| compound | symmetry | case | theory | V/N [Å3/atom] | lab value |
|---|---|---|---|---|---|
| CdMg₆S₇ | R3m, no. 160 | - | PET-MAD-S 1.6+D3(BJ) (machine-learned potential) | 23 | - |
| BaCaBiSbO₆ | R3, no. 146 | - | mBEEF | 15 | - |
| BaBO₃ | P1, no. 1 | - | r2SCAN | 16 | - |
| Hf3TiP4 | P3m1 | - | BLYP | 18 | - |
| MgTaI₄ | R3̄m, no. 166 | - | rVV10 | 32 | - |
| LiCdP | P6₃mc, no. 186 | - | PBEsol | 18 | - |
| TiCoSi | P6̄2m, no. 189 | under uniaxial strain of +2.4% in the [112̄0] direction | r2SCAN | 13 | - |
| MgHg2Zn2Te5 | R3m | - | PBE0-1/3 | 32 | - |
| NiBiSe | Pmn21 | - | r2SCAN+rVV10 | 20 | - |
| YPt | P6₃/mmc, no. 194 | - | PBEsol | 23 | - |
| SnTiSiGeO7 | P1 | - | HSE06 | 12 | - |
| Hg₂Zn₃STe₄ | R3m, no. 160 | - | LDA | 29 | - |
| Mg₃HgZn₄Te₈ | P3m1, no. 156 | - | r2SCAN | 31 | - |
| B₂AsSb | R3m, no. 160 | - | PBEsol | 16 | - |
| zincblende ZnSe | F4̄3m, no. 216 | - | LDA | 21 | volume = 22.76 Å³/atom (diffraction) |
| KLi₂CuO₂ | I4/mmm, no. 139 | - | SOGGA | 13 | - |